Computed values

optB88-vdW run on Pd2AgCu2In (space group P-6m2) (remark: doubtful: it includes the strain energy of another functional's geometry) finished: energy of formation = -0.07 eV per atom
MS0 run on Cd2Be3S5 (space group I-4m2, #119) (remark: doubtful: it includes the strain energy of another functional's geometry) finished: energy of formation = -0.92 eV per atom
HSE run on CaLaAlSn (space group Amm2, #38) finished: density of states within about 0.2 eV of the Fermi level = 0.406 states/eV per atom, mean Fermi velocity = 3.928 10⁵ m/s, shear modulus (Hill average) = 31.12 GPa, Young's modulus (Hill average) = 77.02 GPa, Poisson's ratio (Hill average) = 0.238, longitudinal speed of sound in a polycrystal = 4.502 km/s
PET-OMat-S (machine-learned potential) run on MoSi2-type Ti2Pd (space group I4/mmm), +0.5% uniaxial strain along [001] finished: volume = 16.2 Å³ per atom [measured: unstrained Ti2Pd (I4/mmm): volume = 16.00 Å³/atom (diffraction)]
PET-MAD-S 1.6 (machine-learned potential) run on YAu4Ag2 (space group I4/mmm, #139) finished: bulk modulus = 109 GPa
HSE06@PBE run on ordered Hf0.25Zr0.75S2 (space group C2/m, #12) finished: calculated smallest direct gap = 1.954 eV
GGA-PBEsol run on vanadium borate (space group R-3, #148) (remark: not the ground state) finished: volume = 8.8 Å³ per atom [measured: VBO3 (R-3c): volume = 8.64 Å³/atom (diffraction)]
HSE06+BSE run on anticotunnite lithium oxide finished: binding energy of the lowest direct exciton = 1.050 eV, energy of the lowest bright exciton = 6.497 eV, refractive index at 589 nm with excitons = 1.866 [measured: Li2O (antifluorite (C1), Fm-3m): refractive index = 1.644 (at 589 nm)]
r2SCAN+rVV10 run on GeAs2Te4 (space group R3m, #160), R3m order with 30% unlike pairs finished: volume = 27.9 Å³ per atom
r²SCAN run on Ir8Ni3 (space group C2/m, #12) finished: density of states within about 0.4 eV of the Fermi level = 1.151 states/eV per atom
GGA-PBEsol run on aluminum titanate (space group Pnnm, #58), +1% biaxial strain in the (010) plane finished: calculated band gap = 3.67 eV
GGA-PBEsol run on LiNaBi2S4 (space group P2/m, #10) finished: shear modulus (Hill average) = 26.73 GPa, Young's modulus (Hill average) = 66.91 GPa, Poisson's ratio (Hill average) = 0.251, longitudinal speed of sound in a polycrystal = 3.866 km/s, transverse speed of sound in a polycrystal = 2.228 km/s
r²SCAN run on NiPd5C2 (space group C2, #5) finished: energy of formation = 0.15 eV per atom
GGA-PBEsol run on Na4K2I5Cl (space group C2/m) finished: volume = 34.2 Å³ per atom
MACE-MPA-0+D3(BJ) (machine-learned potential) run on KAlTe2 (space group P42/m), +3% biaxial strain in the (001) plane finished: energy relative to the unstrained cell = 4.239 meV/atom, mean in-plane stress, positive in tension = 0.475 GPa
HSE03 run on TiCrN (space group P4/nmm, #129) (remark: without LO-TO splitting) finished: top optical phonon = 638 cm⁻¹